When unstrained MnS2 (Pa-3) is measured, the band gap is 2.0 eV (approximate value quoted from Zhou et al.). When MnS2 (P-3m1) (+1.2% biaxial strain in the (0001) plane) is calculated with HSE, the computed bandgap energy is 0.0 eV. When HfMo2Se4Te2 (P3m1) is calculated with TM, the computed bandgap energy is 0.0 eV. When AuMn3Ti2 (P6_3/mmc) is calculated with HSE, the computed bandgap energy is 0.0 eV. We ran EV93 on Ru2Sr3Se7 (I4/mmm) and found that its computed bandgap energy is 0.0 eV. We ran HSE03 on iron oxyfluoride (P4_12_12) (remark: not the ground state) and found that its computed bandgap energy is 2.4 eV. We ran HSE on AgPSe (Pnma) (+1.6% (001) biaxial strain) and found that its computed bandgap energy is 0.0 eV. When AgBGe4N4 (P-43m) is calculated with DD-RSH-CAM, the computed bandgap energy is 2.3 eV. When La4SbS7 (P-4m2) (keeping the La4AsS7 lattice) is calculated with r2SCAN+SOC, the computed bandgap energy is 0.0 eV.